Computed values

Q: What does PBE+D3(BJ) give for InGa3Se4 (Cm)?
A: The cell volume per atom is 25.7 Å3/atom.

Task: estimate the DFT-LDA result for a neutral Mo interstitial in MoSeTe (P-6m2) (biaxially strained by -0.75% in the (0001) plane, supercell of 24 atoms, pure-element chemical potentials) (remark: doubtful: it includes the strain energy of another functional's geometry).
Answer: defect formation enthalpy ΔH<sub>f</sub> 2.74 eV

Task: estimate the MACE-MPA-0+D3(BJ) (machine-learned potential) result for Bi3Te2Se (P3m1).
Answer: bulk modulus B<sub>0</sub> 42 GPa

Task: estimate the GGA-PBE result for VCoP<sub>2</sub> (11-20) (P6<sub>3</sub>/mmc) (d<sub>slab</sub> = 4.9 Å).
Answer: surface energy per unit area 1.81 J/m2

Q: What does GGA-PBE give for a neutral vacancy on the O sublattice (site 3 of 4) in Li<sub>4</sub>SiO<sub>4</sub> (P-1) (54-atom host supercell)?
A: The max. displacement of host atoms is 0.158 Å.

Q: What does vdW-DF-C09 give for SnNaN (11-20) (P6<sub>3</sub>mc) (d<sub>slab</sub> = 8.3 Å) (remark: doubtful: it includes the strain energy of another functional's geometry)?
A: The surface energy per unit area is 1.08 J/m2.

Task: estimate the GGA-PBE result for GeSiO<sub>4</sub> (110) (C222<sub>1</sub>) (d<sub>slab</sub> = 10.2 Å).
Answer: EA 4.41 eV

Q: What does DFT-LDA give for CoAgO<sub>2</sub> (11-20) (R-3m) (d<sub>slab</sub> = 5.7 Å) (remark: doubtful: it includes the strain energy of another functional's geometry)?
A: The surface energy per unit area is 1.78 J/m2.

Task: estimate the GGA-PBE result for P substituting for Se in a sheet of Al2SeS (1 in 9).
Answer: unit cell dimension a 3.686 Å, thickness excluding van der Waals radii 4.854 Å, ⟨d<sub>NN</sub>⟩ (dopant site, 3-fold coordination) 2.316 Å and ΔA<sub>atom</sub>/A<sub>atom</sub> 0.396 %

Task: estimate the r²SCAN result for SnGe2CSi8 (C2).
Answer: enthalpy of mixing ΔH<sub>mix</sub> from the C2221 end members SnGeSi<sub>4</sub> and GeCSi<sub>4</sub> 94.75 meV atom⁻¹

Measurements on SnMnNi2 (Fm-3m) find a = 6.05 Å (L2_1 Heusler, 300 K, powder XRD).
Task: estimate the GGA-PBE result for Heusler SnMnNi<sub>2</sub> (Fm-3m).
Answer: unit cell dimension a 6.059 Å, mass density 8.692 g cm⁻³, mean NN distance 2.623 Å and mean Mn–neighbor distance (8 nearest neighbors) 2.623 Å

Task: estimate the DFT-LDA result for SnGe<sub>7</sub> (Pmm2).
Answer: unit cell dimension a 4.049 Å, b-axis lattice constant 13.26 Å and c lattice constant 7.040 Å

Task: estimate the HSE06@PBE result for fergusonite NbLaO<sub>4</sub> (010) (C2/c) (d<sub>slab</sub> = 11.4 Å).
Answer: IP 8.05 eV

Task: estimate the HSE06@PBE result for a Sb substitutional on Cd in a sheet of CdCl<sub>2</sub> (14.3% Sb-doped).
Answer: IP 5.14 eV

Q: What does RPBE give for the (11-20) surface of SiC2 (P-3m1) (4.4 Å film) (remark: doubtful: it includes the strain energy of another functional's geometry)?
A: The surface energy per unit area is 1.54 J/m2.

Q: What does PET-OMat-S (machine-learned potential) give for a neutral Sc antisite on the Ga site in Al<sub>3</sub>Ga<sub>2</sub>ScN<sub>6</sub> (C2/m) (36-atom supercell, elemental reference states)?
A: The defect formation enthalpy ΔH<sub>f</sub> is -3.56 eV.

Task: estimate the DFT-LDA result for Ga<sub>2</sub>In<sub>3</sub>Te<sub>3</sub>Se<sub>2</sub> (C2/m).
Answer: density of states within about 0.2 eV of the Fermi energy 0.437 states/eV per atom

Task: estimate the RPBE result for a neutral vacancy on the S sublattice (2-fold site) in NbGaS<sub>2</sub>Se<sub>2</sub> (Pm) (24-atom supercell, elemental reference states) (remark: doubtful: it includes the strain energy of another functional's geometry).
Answer: defect formation enthalpy ΔH<sub>f</sub> 0.46 eV

Task: estimate the GGA-PBE result for a neutral Cd-on-Hg antisite in CdHgSe2 (R3m) (28-atom cell, from the pure elements).
Answer: defect formation enthalpy ΔH<sub>f</sub> -0.83 eV

Task: estimate the AM05 result for Cu<sub>5</sub>Pd (C2/m).
Answer: density of states within about 0.2 eV of the Fermi energy 0.306 states/eV per atom

Experimentally, Si0.4Ge0.6 (alloy, amorphous) has an optical gap of 1.53 eV (film, hydrogenated (about 10 at.% H), E04 gap (absorption 10^4 cm-1), photothermal deflection spectroscopy).
Q: What does GFN1-xTB (tight binding) give for As substituting for Ge (site 2 of 6) in Ge3Si2 (P1) (1 in 18)?
A: The computed widest DOS gap near the Fermi level E<sub>F</sub> is 0.307 eV and the computed highest occupied to lowest unoccupied eigenvalue gap is 0.000 eV.

Task: estimate the GGA-PBEsol result for SnSiO<sub>4</sub> (C222<sub>1</sub>).
Answer: computed bandgap 3.02 eV

Q: What does PBE+D3(BJ) give for Zn<sub>2</sub>CaGe<sub>2</sub> (100) (P4/nmm) (d<sub>slab</sub> = 6.3 Å)?
A: The density of states within about 0.2 eV of the Fermi energy is 0.418 states/eV per atom.

Q: What does LAK give for O substituting for N in ZrMoN2 (P-6m2) (1 in 18)?
A: The density of states within about 0.4 eV of the Fermi energy is 0.432 states/eV per atom.